Q: What does rSCAN give for TiNb$_2$Mo in F$\bar{4}$3m?
A: The density of electronic states g(E) within roughly 0.2 eV on either side of the Fermi level is 1.462 states/eV per atom and the avg. Fermi velocity v$_F$ is 4.540 10⁵ m/s.

Task: estimate the hybrid DFT (HSE06) result for PbZn3Te4 in P-43m.
Answer: E$_{form}$ -0.43 eV/atom

Q: What does DFT (LDA) give for Sc$_3$Zn$_2$Ga in P$\bar{3}$m1 (-1.6% equibiaxial strain in (0001))?
A: The density of electronic states g(E) within roughly 0.2 eV on either side of the Fermi level is 0.814 states/eV per atom.

Q: What does DFT (PBEsol) give for LaNi$_2$Si in R$\bar{3}$m (remark: without LO-TO splitting)?
A: The highest-frequency Γ mode without LO–TO splitting is 377 1/cm.

Q: What does DFT (PBEsol) give for Ba2HgO3 in R-3m?
A: The mean atomic volume is 22.2 A^3/atom.

Q: What does DFT (r2SCAN) give for Ba2CdO3 in P-3m1?
A: The D$_{calc}$ is 6.656 g/cm^3, the average nearest-neighbor distance ⟨d$_{NN}$⟩ is 2.590 Å, the a is 3.742 Å, the c lattice constant is 8.949 Å and the avg. NN distance at the Ba site (6 neighbors) is 2.703 Å.

Task: estimate the hybrid DFT (HSE06) result for Ti$_3$VAl$_2$C$_2$ in P3m1.
Answer: E$_{form}$ -0.80 eV/atom

Task: estimate the hybrid DFT (HSE06) result for Sc$_3$In$_2$Al$_2$N$_7$ in R$\bar{3}$m (-1% equibiaxial strain in (0001)).
Answer: calculated E$_{gap}$ 1.65 eV

Q: What does MACE-MPA-0+D3(BJ) (machine-learned potential) give for HfZrBr8 in P2 (remark: without LO-TO splitting)?
A: The highest-frequency Γ mode without LO–TO splitting is 284 1/cm.

Q: What does rev-vdW-DF2 give for AlB2N3 in Cm?
A: The lowest zone-centre optic mode frequency (negative when imaginary) is 153.1 1/cm, the Tr(κ$_L$)/3 at 300 K is 165.8 W/(m K) and the isotopically pure lattice thermal conductivity κ$_{pure}$ at 300 K, averaged over x, y and z is 173.0 W/(m K).

Q: What does DFT (PBEsol) give for ordered Ti$_{1.5}$Hf$_{0.5}$Cu in P4/mmm (remark: without LO-TO splitting)?
A: The highest-frequency Γ mode without LO–TO splitting is 243 1/cm.

Q: What does DFT (r2SCAN) give for AgPdSn in Pmc21 (on the lattice of AgInSn) (remark: doubtful: a control may not isolate what it is meant to, or may not be quite as described)?
A: The density of electronic states g(E) within roughly 0.4 eV on either side of the Fermi level is 0.440 states/eV per atom, the intraband plasma frequency ω$_p$ (isotropic average) is 5.093 eV and the direction-averaged ρλ is 13.74 10⁻¹⁶ Ω m².

Task: estimate the hybrid DFT (HSE06) result for c-boron nitride ([001] axis strained uniaxially by +2.4%) (remark: without LO-TO splitting).
Answer: highest-frequency Γ mode without LO–TO splitting 1066 1/cm
Measurements on unstrained BN (zinc blende (cubic), F-43m) find a highest zone-centre phonon of 1056 cm⁻¹ (Raman scattering).

Q: What does DFT (LDA) give for Nb$_2$PtS$_4$Se$_2$ in P3m1?
A: The density of electronic states g(E) within roughly 0.2 eV on either side of the Fermi level is 0.499 states/eV per atom.

Task: estimate the DFT (PBEsol) result for RbBeAs in P$\bar{6}$m2.
Answer: lowest zone-centre optic mode frequency (negative when imaginary) 81.83 1/cm

Q: What does DFT (PBEsol) give for K$_5$AuAs$_2$ in R$\bar{3}$m?
A: The shear modulus (VRH average) is 8.14 GPa, the VRH Young's modulus is 21.50 GPa, the elastic constant C$_{11}$ is 35.89 GPa, the elastic constant C$_{12}$ is 17.37 GPa and the elastic constant C$_{13}$ is 5.74 GPa.